| Formula | Symmetry | Case | Functional | Remark | Result | expt. |
|---|---|---|---|---|---|---|
| SnHgK2 | Cmcm, #63 | - | DFT-r2SCAN | - | density 4.39 g/cm³; energy above competing phases -11 meV/atom; cohesive energy 1.69 eV/atom | - |
| W3Te2 | P21/m, #11 | nonmagnetic calculation | r2SCAN+rVV10 | - | volume 22 Å³ per atom | - |
| MnGe (manganese monogermanide) | P63/mmc, #194 | (20-21) facet | DFT-r2SCAN | - | surface energy 1.4 J/m² | - |
| Mn2Y2O3S2 | I4/mmm, #139 | - | DFT-r2SCAN | - | largest atomic moment 3.78 μB; magnetisation 0.00 T; lead of parallel spins over the best other order -254.8 meV per magnetic atom | - |
| BaPt5In2 | Imm2 | - | DFT-r2SCAN | - | net moment 0.0 μB per atom | - |
| Ti4HfMnN5 | P4/nmm, #129 | double counting: fixed, bands: pbesol, kelvin: 600 | PBEsol+DMFT at 600 K with a fixed double counting, paramagnetic | - | paramagnet's gap by DMFT 0.0 eV; mass enhancement by DMFT 1.88; electronic heat capacity coefficient γ by DMFT, per formula unit 24.7 mJ/(mol K²); paramagnet's largest lasting local moment along one axis by DMFT 1.65 μB; largest instantaneous local moment along one axis by DMFT 2.60 μB | - |
| Zn5FeScO8 | R3m | - | r2SCAN+U | - | largest atomic moment 3.77 μB; magnetisation 0.00 T; lead of parallel spins over the best other order -230 meV per magnetic atom | - |
| Ni2CuCa3N3 | Cccm, #66 | - | DFT-PBEsol | - | largest atomic moment 0.48 μB; magnetisation 0.00 T; size of the spin polarisation at Fermi level 0.00 %; lead of parallel spins over the best other order -15 meV per magnetic atom | - |
| CrAlGeSe5 | R3m, #160 | - | r2SCAN+rVV10 | the magnetic order is undecided | net moment 0.4 μB per atom | - |
| BiGeNbSe6 | P1, #1 | - | r2SCAN+rVV10 | - | density 5.63 g/cm³; energy above competing phases 52 meV/atom; cohesive energy 3.80 eV/atom | - |
| TaPmBr8 | P-1, #2 | - | r2SCAN+rVV10 | - | volume 32 Å³ per atom | - |
| AlFeCu2O4 | R-3m, #166 | - | r2SCAN+U | - | shear modulus 63 GPa; Young's modulus 169 GPa | - |
| CuCo2Ge3 | P63cm, #185 | - | DFT-r2SCAN | the magnetic order is undecided | largest atomic moment 0.41 μB; magnetisation 0.00 T; size of the spin polarisation at Fermi level 0.00 %; lead of parallel spins over the best other order -2 meV per magnetic atom | - |
| CrLiS2 | P63mc, #186 | - | DFT-r2SCAN | - | shear modulus 44 GPa; Young's modulus 108 GPa | - |
| NbLi3O3 | Pmn21, #31 | nonmagnetic calculation | DFT-r2SCAN | - | density 4.14 g/cm³; cohesive energy 5.09 eV/atom | - |
| (031)-oriented CuNi4Co surface | Pmmm, #47 | - | DFT-r2SCAN | - | work function 5.0 eV | - |
| In2TiGe | P21/c, #14 | - | DFT-r2SCAN | - | energy of formation -0.3 eV per atom | - |
| (10-11)-oriented Ir2TiBa4O12 surface | R-3m, #166 | - | DFT-r2SCAN | - | surface energy 0.5 J/m² | - |
| IrCo3 | P63/mmc, #194 | - | DFT-r2SCAN | - | energy of formation 0.0 eV per atom | - |
| CrY | Pbcm, #57 | - | DFT-r2SCAN | - | largest atomic moment 3.28 μB; magnetisation 0.03 T; size of the spin polarisation at Fermi level 4 % | - |
| Al2Be6O9 | P-31m, #162 | - | DFT-HSE06 | - | energy of formation -2.9 eV per atom | - |
| BePtSe3 | Pnma | - | r2SCAN+rVV10 | - | energy of formation -0.6 eV per atom | - |
| AuCrF7 | P1 | - | r2SCAN+U+rVV10 | - | net moment 0.0 μB per atom | - |
| Ni2Cr2Se5 | C2/m | - | r2SCAN+rVV10 | - | volume 18 Å³ per atom | - |
| B6P (boron subphosphide) | Cmcm, #63 | - | DFT-r2SCAN | - | bulk modulus 207 GPa | B6P (rhombohedral, alpha-boron related, R-3m): bulk modulus 192 GPa (powder, 300 K, synchrotron X-ray diffraction in diamond anvil cell) |
| In2PtSe5 | C2/m, #12 | - | r2SCAN+rVV10 | - | volume 25 Å³ per atom | - |
| ReCr2C | R-3m, #166 | - | DFT-r2SCAN | - | density 11.46 g/cm³; energy above competing phases 110 meV/atom; cohesive energy 5.46 eV/atom; states at Fermi level 0.74 per eV per atom | - |
| Mn2TcB | Cmcm, #63 | u: 6.0, double counting: fixed, bands: pbesol, kelvin: 600 | PBEsol+DMFT at 600 K with U = 6 eV and a fixed double counting | - | magnetic ions' share of the states at the poorer edge of the gap by DMFT, taken as 0 if there is no gap or a wide band sets it 0.00 % | - |
| Al2CuNiMn2 | C2/m, #12 | - | DFT-r2SCAN | - | largest atomic moment 3.89 μB; magnetisation 0.00 T; size of the spin polarisation at Fermi level 0.00 %; lead of parallel spins over the best other order -82 meV per magnetic atom | - |
| Nb2FeCo2Sb3 | R3m | - | DFT-r2SCAN | - | volume 20 Å³ per atom | - |
| Ti3Se7 | P-1 | - | r2SCAN+rVV10 | - | volume 22 Å³ per atom | - |
| MoHfO5 | Pnma, #62 | - | r2SCAN+rVV10 | - | energy of formation -2.8 eV per atom | - |